DFT results

## HfCaO2Te(100) slab (I4mm), thickness t = 3.8 Å
DFT (PBE) results
E_vac − E_CBM: 2.69 eV

## SnPtSe4 (tin platinum selenide) (P2/m), free-standing 2D crystal, 2 ML
LDA (VWN) results
calculated minimum vertical band gap: 0.864 eV

## SnZnS2 (R3m), sheet, 1 layer
rev-vdW-DF2 results
average electron effective mass: 0.56 m_0

## NbAsP, (100) film, about 8 Å thick (on the ordered crystal's own axes), with Ge for the outermost As
DFT (PBEsol) results
electron work function: 4.03 eV

## α-Ca
DFT (PBEsol) results
mean atomic volume: 40.6 Å3/atom
experiment: volume 43.63 Å³/atom (299 K, diffraction)

## HfSnO4 (Cmmm), neutral O vacancy (next to 2 Hf and 1 Sn), 24-atom cell
DFT (PBE) results
calculated largest energy gap near the Fermi level: 2.074 eV
calculated E_LUMO − E_HOMO: 2.074 eV

## ScAlN2 (P-6m2), neutral Sc vacancy, 48-atom cell, from the pure elements
DFT (PBE) results
remark: doubtful: it includes the strain energy of another functional's geometry
defect formation energy: 8.74 eV

## AlTaO4 (aluminum tantalum oxide) (C2/m), (001) surface, thickness t = 12.3 Å
DFT (PBEsol) results
E_vac − E_CBM: 2.99 eV